MgZn4SSe4 [R3m]; PET-OMat-S+D3(BJ) (machine-learned potential); bulk modulus 61 GPa
LiC [Immm], biaxially strained by -1.5% in the (100) plane; DFT-PBE; lattice constant a 3.644 Å; lattice constant b 4.757 Å; lattice constant c 5.286 Å [expt.: LiC (Immm): a = 3.656, b = 4.834, c = 5.442 Å (single crystal, powder X-ray diffraction, on the paper's own axes)]
Cu₂InAl₃ [Fmm2], (110)-oriented surface, film thickness 8.7 Å; DFT-PBE; surface energy 0.85 J/m2
icosahedral boron arsenide (B₆As), (101̄1)-oriented surface, film thickness 9.7 Å; DFT-PBE; calculated smallest direct gap 0.300 eV [expt.: B6As (R-3m): smallest direct gap = 3.46 eV (film, room-temperature spectroscopic ellipsometry)]
B1 ZnO, (001)-oriented surface, film thickness 6.5 Å; DFT-PBE; surface energy 0.61 J/m2
BeTe [F-43m], (110) surface, 11.9 Å film; DFT-PBE; ionization potential 5.22 eV
trirutile-type MgTa₂O₆, (100)-oriented surface, film thickness 9.5 Å; DFT-PBE; ionization potential 8.05 eV
MoP [P6̄m2], (112̄0)-oriented surface, film thickness 6.4 Å; DFT-PBE (remark: doubtful: it includes the strain energy of another functional's geometry); surface energy 2.34 J/m2